First-principles data

Calculations on KSr2RuO5 [Immm] with MACE-MPA-0 (machine-learned potential) (remark: not the ground state) yield a volume of 15.6 Å³/atom.

Calculations on Ti2VSi2Ge [Cmmm] with PET-OMat-S (machine-learned potential) yield a volume of 14.6 Å³/atom.

With PBEsol, we obtain for Heusler ScPd2In a volume of 17.1 Å³/atom.

In the lab, Fe3Ga (Pm-3m) shows a volume of 12.67 Å³/atom (diffraction). With PBEsol, we obtain for Fe3Ga [I4/mmm] a volume of 11.4 Å³/atom.

Experiment gives LuBO3 (R-3c) a volume of 11.31 Å³/atom (diffraction). Calculations on calcite lutetium orthoborate [R-3c] with PBEsol yield a volume of 11.2 Å³/atom.

Calculations on Mg2CdSe3 [Cc] with r2SCAN yield a volume of 27.0 Å³/atom.

Calculations on BiGaO3 [Pcca] with PBEsol yield a volume of 13.8 Å³/atom.

Calculations on YIr3AlB [P63/mmc] with BEEF-vdW yield a volume of 15.6 Å³/atom.